Calculated properties

## cubic rhenium(VI) oxide
PET-OMAD-S (machine-learned potential) results
remark: without LO-TO splitting
ω_max(Γ): 710 cm⁻¹

## B1 lithium chloride
DFT-PBEsol results
remark: without LO-TO splitting
ω_max(Γ): 209 cm⁻¹
lab value: LiCl (Fm-3m): highest zone-centre phonon 201 cm⁻¹ (film, far-infrared transmission)